We ran HSE03 on CdHgSSe in R3m and found that its calculated maximum bandgap in the neighbourhood of the Fermi energy is 0.625 eV and its calculated energy of the lowest unoccupied state relative to the highest occupied state is 0.625 eV. When $\mathrm{Mo_{Zr}}$ in TaZrB$_{4}$ in P6/mmm (1 of 4 replaced) is calculated with PBEsol, the N(E) within ~0.4 eV of E$_{F}$ is 0.279 states/eV per atom. We ran r2SCAN on MoO3 in P4/nmm and found that its average volume per atom is 14 A^3/atom. Experiment gives MoO3 (Pnma) a volume of 12.68 Å³/atom (293 K, diffraction). We ran revPBE on the (001) surface of fcc Ir in Fm-3m (21.1 Å film) and found that its N(E) within ~0.2 eV of E$_{F}$ is 1.057 states/eV per atom. We ran PBE0@PBE on ferroelectric LiTaO3 in R3c and found that its calculated direct gap E$_{g}$,dir is 6.281 eV. In experiments on it, the smallest direct gap is 4.9 eV (298 K). We ran HSE06@PBE on the (11-20) surface of Ga2AlP2As in P3m1 (3.9 Å film) and found that its ionisation energy is 6.0 eV. We ran SevenNet-0 (machine-learned potential) on the (010) facet of brookite (titanium dioxide) (9.2-Å-thick slab) and found that its γ$_{surf}$ is 0.7 J/m^2. Experimentally, TiO2 (brookite, Pbca) has a mean surface energy of 1 J/m² (calorimetry). We ran MACE-MPA-0 (machine-learned potential) on AuPt(11$\bar{2}$0) in P$\bar{6}$m2 (5.6-Å-thick slab) and found that its γ$_{surf}$ is 1.3 J/m^2. We ran r2SCANh on ordered ZnS$_{0.5}$Te$_{0.5}$ in P3m1 and found that its calculated E$_{gap}$ is 1.3 eV. When ZnS0.5Te0.5 (alloy) is measured, the band gap is 2.36 eV. We ran PBE on a (010)-cut slab of tantala (≈13-Å-thick layer) and found that its electron affinity (EA) is 4.6 eV. When Nb5W3C8 in I4/mmm is calculated with RPBE (remark: doubtful: the cell and its end members may not have kept one structure), the ΔH$_{mix}$ relative to NbC (Fm$\bar{3}$m) and WC (Fm$\bar{3}$m) is -10.67 meV/atom. We ran r2SCAN on $\mathrm{F_{N}}$ (site 5 of 6) in CrMo$_{7}$N$_{8}$ in Cm (1 of 16 replaced) (remark: doubtful: it includes the strain energy of another functional's geometry) and found that its energy of substitution is -0.7 eV. When a neutral Al-on-Ga antisite (site 3 of 3) in In2Ga3AlN6 in Pm (24-atom cell) is calculated with r2SCAN, the calculated maximum bandgap in the neighbourhood of the Fermi energy is 0.987 eV and the calculated energy of the lowest unoccupied state relative to the highest occupied state is 0.987 eV. We ran PBEsol on a (110) film of W (about 9 Å thick, with Ta for the outermost W) and found that its WF is 4.8 eV. When HfTi4N5 in C2/m is calculated with PBE, the length of lattice vector a is 10.13 Å, the unit cell dimension b is 3.054 Å and the c-axis lattice parameter is 7.481 Å. We ran PET-OMat-S (machine-learned potential) on $\mathrm{P_{As}}$ (4-fold site) in NiFeAs$_{4}$ in R$\bar{3}$m (1 of 16 replaced) and found that its energy of substitution is 0.0 eV. We ran PBE on a 2D form of ordered GaSe$_{0.5}$S$_{0.5}$ and found that its length of lattice vector a is 3.731 Å and its vertical distance between the top and bottom atoms is 4.751 Å. We ran rev-vdW-DF2 on TaNbW2S8 in Pmm2 (remark: doubtful) and found that its N(E) within ~0.4 eV of E$_{F}$ is 0.415 states/eV per atom. We ran PBE+D3(BJ) on ordered AlSb$_{0.5}$P$_{0.5}$ in P$\bar{4}$m2 and found that its average electron effective mass is 0.23 m₀. We ran PBE on Ca$_{2}$SrF$_{6}$(110) in Immm (6.5-Å-thick slab) and found that its calculated direct gap E$_{g}$,dir is 6.374 eV. When InSc$_{2}$Y$_{2}$N$_{5}$ in I4/mmm is calculated with PBE, the average volume per atom is 13 A^3/atom. When Ba$_{2}$H$_{3}$NSe$_{6}$ in P$\bar{6}$2m is calculated with r2SCAN, the length of lattice vector a is 8.617 Å, the c-axis lattice parameter is 4.603 Å, the mass per unit volume is 4.295 g/cc, the mean NN distance is 1.913 Å and the mean Ba–neighbor distance (15 nearest neighbors) is 3.566 Å. We ran rev-vdW-DF2 on neutral $\mathrm{Te_{i}}$ in WTaSe$_{2}$Te$_{2}$ in P3m1 (supercell size: 24 atoms) (remark: doubtful: the cells may differ in a second way, such as a distortion that only some of them made, so their differences needn't come from the stated change) and found that its N(E) within ~0.4 eV of E$_{F}$ is 0.194 states/eV per atom. When neutral $\mathrm{Sb_{As}}$ (site 5 of 5) in Al$_{5}$Ga$_{2}$As$_{5}$Sb$_{2}$ in R3m (42-atom simulation cell, with respect to the elemental phases) is calculated with PBE+D3(BJ) (remark: doubtful: it includes the strain energy of another functional's geometry), the ΔE$_{f}$ is 0.6 eV.